DFT results

- Ru1 Ti5 [Cmmm, no. 65], +3% uniaxial strain along [100]: TM density of states within about 0.2 eV of the Fermi level 1.236 states/eV per atom
- ordered Ba₂Si₀.₇₅Ge₀.₂₅O₄ [Pm, no. 6]: SevenNet-0 (machine-learned potential) volume 16.9 Å³ per atom
- As1 Ba1 Ru1 [P4/nmm, no. 129], -1% biaxial strain in the (001) plane: HSE theoretical band gap 0.00 eV
- Cl4 Cs1 Mg1 Rb1 [I4mm, no. 107]: HSE theoretical band gap 6.22 eV
- Be1 Se3 Zn2 [Imm2, no. 44]: r²SCAN lowest optical phonon at the zone centre (negative if imaginary) 74.00 cm⁻¹, mean electronic relative permittivity 6.117, long-wavelength refractive index (mean over directions) 2.473; vs measured: Be1 Se3 Zn2 (alloy, F-43m): refractive index = 2.4187 (ellipsometry in the visible)
- ZrSSe [P21/m], -1.5% biaxial strain in the (100) plane: HSE06+D3 volume 24.1 Å³ per atom
- ordered CuHgScTe₀.₅S₂.₅ [P1, no. 1]: HSE lowest optical phonon at the zone centre (negative if imaginary) 30.06 cm⁻¹
- Ca1 Ga2 Si2 [P6₃/mmc, no. 194]: PET-OMAD-S (machine-learned potential) (remark: without LO-TO splitting) highest zone-center phonon 320 cm⁻¹
- La1 Si2 Y1 [Amm2, no. 38]: BLYP formation energy -0.64 eV per atom
- Ca1 Sb1 Sn2 [P4/mmm, no. 123]: MACE-MPA-0 (machine-learned potential) formation energy -0.41 eV per atom
- ordered CaGa₂Se₃.₅S₀.₅ [Pm, no. 6]: GGA-PBEsol transverse speed of sound in a polycrystal 2.209 km/s, elastic Debye temperature 253.0 K
- F4 Ti1 [Fdd2, no. 43]: HSE theoretical band gap 6.70 eV
- ordered Si₀.₅Ge₀.₅O₂ [C222₁, no. 20]: PET-OMAD-S (machine-learned potential) shear modulus (Hill average) 28.73 GPa, Young's modulus (Hill average) 54.61 GPa, highest zone-centre vibration of the computed cell 1082 cm⁻¹, energy of mixing from SiO2 and GeO2 in the P41212 structure 13.30 meV/atom, Poisson's ratio (Hill average) -0.050, longitudinal speed of sound in a polycrystal 4.188 km/s
- O1 Se2 W1 [P4/mmm, no. 123]: GGA-PBEsol volume 22.8 Å³ per atom
- Nb4VCrC2N4 [Cm], -3% biaxial strain in the (100) plane: r²SCAN density of states within about 0.4 eV of the Fermi level 0.340 states/eV per atom, energy relative to the unstrained cell 43.30 meV/atom, mean in-plane stress, positive in tension -23.63 GPa
- Al1 Na1 Se4 Sn1 [I4̄, no. 82]: r²SCAN volume 29.6 Å³ per atom
- Hf1 O6 Sc2 Zn1 [R3̄, no. 148]: r²SCAN density 5.878 g/cm³, mean distance to the nearest neighbour 2.064 Å, lattice constant a 5.417 Å, lattice constant c 14.34 Å, mean distance from the Zn site to its 6 nearest neighbours 2.131 Å
- D03 Fe₃Si, -1.6% uniaxial strain along [001]: PBEsol+DMFT largest lasting moment of a d shell in the paramagnet 2.343 μB, largest instantaneous moment of a d shell 2.608 μB
- ordered AlAs₀.₂Sb₀.₈ [R3m, no. 160], +2.25% shear strain between [0001] and [11-20]: DFT-LDA theoretical band gap 0.34 eV
- N5 Ta3 V1 Zr1 [P3m1, no. 156], on the lattice of Ta3NbVN5: r²SCAN density of states within about 0.2 eV of the Fermi level 0.208 states/eV per atom
- As3 Cu1 Zr2 [P4̄m2, no. 115]: r2SCAN+SOC formation energy -0.82 eV per atom
- ordered In₀.₂Al₀.₈Sb [I4̄, no. 82]: GGA-PBEsol formation energy -0.10 eV per atom
- CdGa4Bi4Se [R3m], on the lattice of CdGa4Sb4Se: GGA-PBEsol lowest optical phonon at the zone centre (negative if imaginary) 17.56 cm⁻¹
- Ge3 Si2 Sn1 [I4̄m2, no. 119], +2% uniaxial strain along [001]: WC theoretical smallest direct gap 0.178 eV
- ordered Mg₀.₂₅Cd₀.₅Zn₀.₂₅Se [Pm, no. 6]: GGA-PBEsol (remark: without LO-TO splitting) highest zone-center phonon 275 cm⁻¹
- In2 N4 Sc1 Y1 [P2/m, no. 10], -1.2% biaxial strain in the (001) plane: TM energy relative to the unstrained cell 4.982 meV/atom, mean in-plane stress, positive in tension -4.877 GPa
- Be1 Cd1 S4 Zn2 [P3m1, no. 156], +4.5% shear strain between [1-100] and [0001]: GGA-PBEsol (remark: without LO-TO splitting) highest zone-center phonon 583 cm⁻¹
- ordered NaIn₀.₅Ga₀.₅Te₂ [I4̄2m, no. 121]: HISS volume 35.8 Å³ per atom
- Au3 Ba2 O6 Sr1 [C2/m, no. 12]: DFT-LDA density of states within about 0.4 eV of the Fermi level 1.035 states/eV per atom, energy of mixing from BaAuO2 and SrAuO2 in the R-3m structure 1.379 meV/atom
- As1 Li1 Zn1 [R3̄m, no. 166]: rVV10 (remark: without LO-TO splitting) highest zone-center phonon 327 cm⁻¹
- Cs1 Nd1 S2 [P6₃/mmc, no. 194], +3% biaxial strain in the (0001) plane: r²SCAN volume 32.5 Å³ per atom
- Cs2 H2 S1 Se1 [Pm, no. 6], on the lattice of Rb2H2SSe: revPBE0 theoretical smallest direct gap 4.946 eV